Computed values

HISS run on AuPt₂Sr₆ (112̄0) surface (No. 162), 7.4 Å thin film finished: D(E) averaged from about 0.2 eV below to about 0.2 eV above EF = 0.548 states/eV per atom
HSE06 run on SrRh2O6 (P-31m), neutral O vacancy, 27-atom cell finished: total spin moment per cell = 6 Bohr magnetons, largest on-site spin moment = 1.021 Bohr magnetons
PBEsol run on Mo₄WV₃ (No. 123), neutral vanadium vacancy (site 2 of 3), supercell size: 32 atoms, reference: pure elements finished: ΔEf = 4.0 eV
r2SCAN run on Ga₆Cu₂AsP₃Te₄ (No. 42) (remark: doubtful) finished: me* = 0.18 m0
r2SCAN run on Ga₂Zr₆P (No. 189) finished: K0 = 124 GPa
LMBJ run on ordered Cd₀.₅Hg₀.₅S₀.₂₅Te₀.₇₅ (No. 1) finished: calculated widest band gap in the vicinity of the Fermi level = 0.453 eV, calculated HOMO-LUMO energy gap ΔEHL = 0.453 eV
HSE06 run on PbScIO₆ (No. 149), neutral F at an interstitial site, supercell size: 27 atoms, reference: pure elements (remark: doubtful: it includes the strain energy of another functional's geometry) finished: ΔEf = -0.3 eV
PBEsol run on Y₃NdS₆ (100) surface (No. 11), 10.3 Å thin film finished: VBM depth below vacuum = 5.2 eV
HSE06 run on Y2NiF8 (C2/m), (001) surface, 8.6 Å film finished: largest on-site spin moment = 1.796 Bohr magnetons
PBEsol run on NbLaPO (100) surface (No. 129), 8.0 Å thin film finished: WF = 3.5 eV
LDA run on Sc4GeTe4 (C2/m), (110) surface, 7.6 Å film finished: VBM depth below vacuum = 4.8 eV
r²SCAN+rVV10 run on orthorhombic CuGeO₃ finished: magnetic moment per atom = 0.2 μ_B/atom
PBE0-1/3 run on chalcopyrite CdGeAs2 (I-42d) finished: calculated widest band gap in the vicinity of the Fermi level = 1.510 eV, calculated HOMO-LUMO energy gap ΔEHL = 1.510 eV [expt.: band gap 0.57 eV]
r²SCAN+SOC run on CuAg₅ (No. 38), Pt on the Cu site, 1 out of 6 finished: D(E) averaged from about 0.4 eV below to about 0.4 eV above EF = 0.273 states/eV per atom
r2SCAN run on CrCoMgS₄ (No. 74), vanadium on the Cr site, 1 out of 4 finished: calculated widest band gap in the vicinity of the Fermi level = 0.616 eV, calculated HOMO-LUMO energy gap ΔEHL = 0.616 eV
HSE06 run on ordered Cd₀.₂₅Zn₀.₇₅S₀.₇₅Te₀.₂₅ (010) surface (No. 8), 7.9 Å thin film finished: avg. NN distance rNN = 2.362 Å, slab thickness between the outermost nuclei = 7.375 Å, minimum distance between any two atoms = 2.271 Å